First-principles data

* IrLaSi₃ in I4mm, No. 107, -1% biaxial strain parallel to (001): r2SCAN strain normal to the (001) plane 0.715 %
* Si3Ge3N8 in Pm, -2.4% biaxial strain in the (001) plane: PBE0@PBE theoretical smallest direct gap 5.532 eV
* LaO₆Sc₂Y in Cm, No. 8, +2% (001) biaxial strain, out-of-plane dimension fixed: vdW-DF-cx mean electron effective mass 1.50 electron masses
* rhombohedral BTO in R3m, No. 160: GW (G0W0 from PBE) theoretical band gap 4.25 eV [expt.: BaTiO3 (tetragonal, P4mm): band gap = 3.3 eV]
* sylvite (potassium chloride): SevenNet-0 (machine-learned potential) volume 32.3 Å³ per atom [expt.: volume = 31.15 Å³/atom (diffraction)]
* AlAs₃Ga₂ in Imm2, No. 44: revPBE theoretical band gap 0.60 eV
* SiSn in P3m1, -1.5% biaxial strain in the (0001) plane, other dimensions held: PBE (remark: doubtful: the gap is so narrow that the bands may be inverted) hole mass (harmonic mean over directions) 0.095 m_e
* As₄Cr₃Ru in P2/m, No. 10: PBEsol density 7.446 g/cm³, mean distance to the nearest neighbour 2.490 Å, lattice constant a 5.485 Å, lattice constant b 3.663 Å, lattice constant c 6.179 Å, β of the conventional cell 90.29 °
* Mo₂SSeTe₂ in Cm, No. 8, sheared by +4.5% between the [100] and [010] axes: rVV10 hole mass (harmonic mean over directions) 1.437 m_e, energy relative to the unstrained cell 2.406 meV/atom, shear stress 0.703 GPa
* Ag2CdGeSe4 in C2: PET-OMat-S (machine-learned potential) volume 27.4 Å³ per atom
* SSeSn₂ in P4/mmm, No. 123, uniaxial strain ε = +0.8% along [100]: PBE energy relative to the unstrained cell 0.317 meV/atom, uniaxial stress, positive in tension 0.476 GPa
* MgSe₂Sr in R3̄m, No. 166, -0.75% biaxial strain parallel to (0001): r2SCAN+D3(BJ) theoretical smallest direct gap 3.230 eV